## RhAlTi2 in P4/mmm
AM05 results
density of electronic states g(E) within roughly 0.2 eV on either side of the Fermi level: 1.063 states/eV per atom
Fermi-surface average of v_F: 3.296 10⁵ m/s

## SrLa2S2F4 in I4/mmm, -1% biaxial strain in the (001) plane
r²SCAN+rVV10 results
volume per atom: 17.7 Å³ per atom

## InSnSb in P63mc, -2.4% uniaxial strain along [0001]
PET-OMAD-S (machine-learned potential) results
remark: without LO-TO splitting
maximum zone-center phonon frequency (no LO-TO splitting): 129 cm-1

## rock-salt InN in Fm-3m, -2.4% biaxial strain in the (110) plane
LDA results
calculated energy band gap: 0.42 eV
observed: InN (phase not stated): band gap = 0.7 eV (298 K, low doping, approximate)

## Hg3CdMgS5 in R3m
HSE results
calculated direct gap E_g,dir: 1.130 eV

## Hf2SrBaO6 in R3, at 10 GPa
LDA results
calculated direct gap E_g,dir: 4.609 eV

## Ba2Ag2SeTeF2 in P4mm
GGA-PBEsol results
calculated direct gap E_g,dir: 1.318 eV

## MgCd3Te4 in P3m1
B3PW91 results
calculated direct gap E_g,dir: 2.105 eV

## RuLa2Se in P4/mmm
GGA-PBEsol results
volume per atom: 25.7 Å³ per atom

## CuHgBa2 in R3m
HSE results
lowest optical-branch frequency at the BZ center (negative for an imaginary mode): 40.37 cm-1

## ReB2 in R-3m, +0.8% biaxial strain in the (10-10) plane
GGA-PBEsol results
remark: without LO-TO splitting
maximum zone-center phonon frequency (no LO-TO splitting): 879 cm-1

## BaAu2Sn2 in I4/mmm, +1.5% shear strain between [110] and [001]
optB88-vdW results
density of electronic states g(E) within roughly 0.2 eV on either side of the Fermi level: 0.480 states/eV per atom
elastic strain energy: 0.432 meV per atom
σ_shear: 0.354 GPa

## AgBr in F-43m
GGA-PBEsol results
Hill-averaged Poisson ratio: 0.448
longitudinal sound velocity v_l (polycrystalline): 2.790 km/s
aggregate shear-wave velocity V_S: 0.861 km/s
Debye temperature Θ_D from the average sound velocity: 95.11 K
observed: AgBr (Fm-3m): longitudinal speed of sound = 3.06 km/s (low temperature, LA phonon velocity near zone centre), Debye temperature = 140 K (calorimetric, Debye fit near T = 0.3 theta); AgBr (rock salt, Fm-3m): Poisson's ratio = 0.399 (single crystal, 300 K, Hill average of measured single-crystal constants, ultrasonic pulse)

## AgGaSe2O8 in C2/m
r²SCAN+D4 results
remark: without LO-TO splitting
maximum zone-center phonon frequency (no LO-TO splitting): 965 cm-1

## Ni2LaSbC in Cmcm
HSE results
density of electronic states g(E) within roughly 0.2 eV on either side of the Fermi level: 0.475 states/eV per atom

## NbRhO4 in Cmmm
GGA-PBEsol results
density of electronic states g(E) within roughly 0.2 eV on either side of the Fermi level: 0.280 states/eV per atom
isotropically averaged Drude plasma energy: 2.582 eV
direction-averaged resistivity scaling figure of merit (ρ_0λ): 25.46 10⁻¹⁶ Ω m²

## Zn2Pb4Se3Te3 in Cm, on the lattice of Pb4Cd2Se3Te3
r²SCAN results
calculated energy band gap: 0.55 eV

## In2Si2O7 in C2/m, -1% uniaxial strain along [001]
r²SCAN+D3(BJ) results
volume per atom: 11.9 Å³ per atom
observed: unstrained In2Si2O7 (C2/m): volume = 11.89 Å³/atom (300 K, diffraction)

## rock-salt CsBr
GGA-PBEsol results
compression modulus: 13 GPa
observed: CsBr (cesium chloride, Pm-3m): bulk modulus = 15.93 GPa (single crystal, from stiffness constants)

## RuPt2RhAl2 in P-4m2
PET-MAD-S 1.6 (machine-learned potential) results
lowest optical-branch frequency at the BZ center (negative for an imaginary mode): 72.62 cm-1

## InGa6As5Sb2 in Imm2, +1% biaxial strain in the (001) plane
r²SCAN results
volume per atom: 25.5 Å³ per atom

## Sn2Zr in I4/mcm, on the lattice of NbSn2
LDA results
density of electronic states g(E) within roughly 0.2 eV on either side of the Fermi level: 0.790 states/eV per atom

## Al2Rh3La in P6/mmm
r²SCAN+SOC results
volume per atom: 17.4 Å³ per atom

## SrCsF3 in R3c, on the lattice of CsBaF3
GGA-PBEsol results
average electronic part of the relative permittivity: 2.150
direction-averaged n(0): 1.466
linear birefringence (e-ray index minus o-ray index): 0.002